[HSE] AlTeI (Pnnm, No. 58): calculated minimum direct energy gap = 3.06 eV, calculated E_gap with SO coupling = 2.90 eV
[HSE] HoMnO3 (Pnma) (remark: 4f levels left out): calculated minimum direct energy gap = 2.80 eV [experiment: HoMnO3 (P63cm): optical gap = 1.35 eV (powder, absorption edge)]
[HSE] AlGeO3 (P-31m, No. 162): calculated minimum direct energy gap = 5.04 eV, calculated E_gap with SO coupling = 5.04 eV
[HSE] CaAl2Se2S2 (Cccm, No. 66): calculated minimum direct energy gap = 4.44 eV, calculated E_gap with SO coupling = 4.29 eV, density ρ = 3.16 g/cm³, decomposition energy (negative if stable) = 11 meV atom⁻¹
[HSE] Hf3GeO8 (I-42m, No. 121): calculated minimum direct energy gap = 6.59 eV
[HSE] AgMgInSe3 (I-42d): calculated minimum direct energy gap = 1.73 eV, calculated E_gap with SO coupling = 1.63 eV
[HSE] Bi3WO7 (C2): calculated minimum direct energy gap = 1.42 eV
[HSE] InGaSnO5 (P2/m, No. 10): calculated minimum direct energy gap = 3.26 eV
[HSE] Gd2TeO6 (P2_12_12_1, No. 19): calculated minimum direct energy gap = 5.15 eV
[HSE] Zn5Se4S (R3m, No. 160): calculated minimum direct energy gap = 2.46 eV [experiment: ZnS0.2Se0.8 (P63mc): band gap = 2.84 eV (nanostructure, UV-vis absorption edge)]
[r²SCAN+U+rVV10] LaNi4(AsO3)(AsO5)(AsO4) (P1): calculated minimum direct energy gap = 2.87 eV
[HSE] Ag2InGaO4 (P-3m1): calculated minimum direct energy gap = 2.74 eV
[HSE] InSiTe3 (P-31m): calculated minimum direct energy gap = 1.25 eV, calculated E_gap with SO coupling = 0.81 eV
[HSE] LiMgBO3 (C2/c, No. 15): calculated minimum direct energy gap = 6.85 eV
[HSE06+D3] MgAlSiN3 (P2_1, No. 4): calculated minimum direct energy gap = 6.04 eV, density ρ = 3.28 g/cm³, decomposition energy (negative if stable) = 1 meV atom⁻¹
[HSE] Sr2LaBiO6 (P21/c): calculated minimum direct energy gap = 3.93 eV
[HSE] Al2Ge2O7 (C2/c, No. 15): calculated minimum direct energy gap = 5.69 eV
[HSE] BaAl2O(BO3)2 (R32, No. 155): calculated minimum direct energy gap = 6.42 eV, density ρ = 3.02 g/cm³, decomposition energy (negative if stable) = 2 meV atom⁻¹ [experiment: optical gap = 6.19 eV]
[HSE] BaTe3 (P-421m): calculated minimum direct energy gap = 1.60 eV, calculated E_gap with SO coupling = 1.40 eV
[HSE] orthorhombic La2CoO4: calculated minimum direct energy gap = 3.07 eV
[HSE] LiAgO (I4/mmm, No. 139): calculated minimum direct energy gap = 3.03 eV, calculated E_gap with SO coupling = 2.39 eV
[HSE] Sr3MgTe4 (P4/mmm): calculated minimum direct energy gap = 2.14 eV
[HSE] Bi2GeO5 (Cmc2_1, No. 36): calculated minimum direct energy gap = 3.87 eV, density ρ = 7.96 g/cm³, decomposition energy (negative if stable) = 20 meV atom⁻¹ [experiment: Bi2GeO5 (orthorhombic, Cmc21): optical gap = 3.35 eV (powder, nanostructure, from absorption edge near 370 nm, nanosheet microflowers, UV-vis diffuse reflectance)]
[HSE06+D3] skippenite (Bi2TeSe2): calculated minimum direct energy gap = 1.04 eV, calculated E_gap with SO coupling = 0.11 eV, density ρ = 8.07 g/cm³, decomposition energy (negative if stable) = 39 meV atom⁻¹ [experiment: density = 7.94 g/cm³ (skippenite, calculated from X-ray cell); Bi2TeSe2 (alloy, R-3m): band gap = 0.25 eV (ARPES at 10-80 K)]